hexagonal Al₅C₃N in P6₃mc, No. 186, +3% biaxial strain in the (10-10) plane
functional: r2SCAN meta-GGA
strain energy per atom: 23.23 meV/atom
mean in-plane normal stress in the tension-positive convention: 10.50 GPa

tetragonal ordered Sc₀.₅Al₀.₅N in I4₁/amd, No. 141, -4.5% biaxial strain in the (110) plane
functional: r2SCAN+rVV10
cell volume per atom: 9.3 Å^3/atom

orthorhombic GeCl₂ (germanium dichloride) in P2₁2₁2₁, No. 19
functional: rVV10
cell volume per atom: 27.0 Å^3/atom

tetragonal AcAgOSe in P4/nmm, No. 129, +1.5% biaxial strain in the (110) plane, other dimensions held
functional: DFT (PBEsol)
frequency of the lowest Γ-point optical mode (negative values denote imaginary frequencies): 40.73 cm^-1

B2 RuZr in Pm-3m
functional: r2SCAN meta-GGA
electronic DOS in a window of about ±0.4 eV centered on the Fermi energy: 0.318 states/eV per atom
ω_max(Γ) of the simulation cell: 226.0 cm^-1

orthorhombic KHg₂InSe₄ in I222, No. 23
functional: AM05
harmonic average of the effective mass of holes over crystal directions: 1.402 m_0

rhombohedral MgLaCu₂ in R-3m, No. 166
functional: DFT (PBEsol)
remark: doubtful
intraband plasma frequency ωp (E ∥ c): 3.263 eV

rhombohedral Cs₃Sc₂AlSb₃H₃ in R3, No. 146
functional: PET-MAD-S 1.6+D3(BJ) (machine-learned potential)
G_VRH: 14.29 GPa
polycrystalline Young's modulus (Hill): 35.99 GPa
C11: 57.67 GPa
C12: 27.34 GPa
C13: 10.53 GPa
C33: 30.41 GPa

kesterite CZTS, +3% uniaxial strain along [001], other dimensions held
functional: GW (G₀W₀@r2SCAN)
calculated direct gap Eg,dir: 0.767 eV

Cu3AlNi2 in P3m1
functional: PET-OMat-S (machine-learned potential)
cell volume per atom: 11.9 Å^3/atom

triclinic CsRbHOCl in P1, No. 1, +1.5% biaxial strain in the (001) plane, other dimensions held
functional: HISS
calculated VBM–CBM gap: 5.47 eV

rhombohedral ZrFe₄Co in R3m, No. 160
functional: PBEsol+DMFT
maximum long-time d-shell magnetic moment in the paramagnetic phase: 2.570 μ_B
largest unscreened (instantaneous) d-shell local moment: 2.791 μ_B

rhombohedral In₄NP₃ in R3m, No. 160, +3% biaxial strain in the (0001) plane
functional: r2SCAN meta-GGA
frequency of the lowest Γ-point optical mode (negative values denote imaginary frequencies): 43.40 cm^-1

FeO in Cmc21, on the lattice of CoO
functional: SCAN+rVV10
calculated VBM–CBM gap: 0.00 eV

zinc-blende beryllium sulfide in F-43m, No. 216, +2% uniaxial strain along [001], other dimensions held
functional: HSE06 hybrid DFT
calculated direct gap Eg,dir: 6.724 eV

orthorhombic Mn₆Mo₂W in Fmmm, No. 69
functional: SevenNet-l3i5 (machine-learned potential)
G_VRH: 63.00 GPa
polycrystalline Young's modulus (Hill): 162.5 GPa
ω_max(Γ) of the simulation cell: 235.1 cm^-1
isotropic Poisson ratio (VRH): 0.290
polycrystalline P-wave velocity: 4.581 km s⁻¹
transverse acoustic velocity vT in polycrystalline form: 2.492 km s⁻¹

cubic IrRhZnGa in F-43m, No. 216, +3% biaxial strain in the (110) plane, other dimensions held
functional: optB86b-vdW
calculated VBM–CBM gap: 0.00 eV

ZnPbSSe in P-6m2
functional: HSE06 hybrid DFT
calculated VBM–CBM gap: 0.59 eV

frohbergite (iron ditelluride), at 3 GPa
functional: DFT-LDA
calculated VBM–CBM gap: 0.00 eV
measured: FeTe2 (Pnnm) at ambient pressure: band gap 0.35 eV (electrical transport)

cubic W₆PtAg in Pm-3, No. 200
functional: DFT (PBEsol)
cell volume per atom: 15.6 Å^3/atom

cubic ZrRhCo₄ in F-43m, No. 216
functional: DFT (PBEsol)
magnetic moment per atom: 1.04 μ_B/atom

tetragonal Co₅Al₄Ge in P4/mmm, No. 123
functional: MACE-MPA-0 (machine-learned potential)
remark: without LO-TO splitting
highest optical phonon frequency at Γ: 375 cm^-1

orthorhombic Ti₂In in Cmcm, No. 63
functional: MS-PBEl
ΔEf: -0.20 eV/atom

tetragonal LuSb₂O₄Cl in P4/mmm, No. 123
functional: HSE06 hybrid DFT
calculated direct gap Eg,dir: 2.452 eV

trigonal Nb₅WC₃N₃ in P3m1, No. 156
functional: HSE06 hybrid DFT
cell volume per atom: 10.6 Å^3/atom

Cu2AgNi3O6 in C2/m
functional: SevenNet-l3i5 (machine-learned potential)
cell volume per atom: 10.5 Å^3/atom

tetragonal SrPt₂In₂ in I4/mmm, No. 139
functional: r2SCAN+rVV10
calculated VBM–CBM gap: 0.00 eV

monoclinic Sc₂CoRu₂Ir in C2/m, No. 12
functional: MACE-MPA-0 (machine-learned potential)
cell volume per atom: 15.9 Å^3/atom

monoclinic YLuF₂Cl₄ in C2, No. 5
functional: r2SCAN-L
remark: doubtful
harmonic average of the effective mass of holes over crystal directions: 1.536 m_0

orthorhombic AgCuO₂ in Pmmm, No. 47
functional: DFT (PBEsol)
electronic DOS in a window of about ±0.2 eV centered on the Fermi energy: 0.496 states/eV per atom
average electron speed at the Fermi level: 3.323 10⁵ m/s
ħω_p (directional average): 3.592 eV
bulk resistivity × MFP, directional mean: 13.88 10⁻¹⁶ Ω m²

orthorhombic TiCoCuAl in Pmmm, No. 47
functional: HSE06 hybrid DFT
calculated VBM–CBM gap: 0.00 eV

Mg2Al2O5 in Ima2
functional: DD-r2SCANH
calculated VBM–CBM gap: 7.01 eV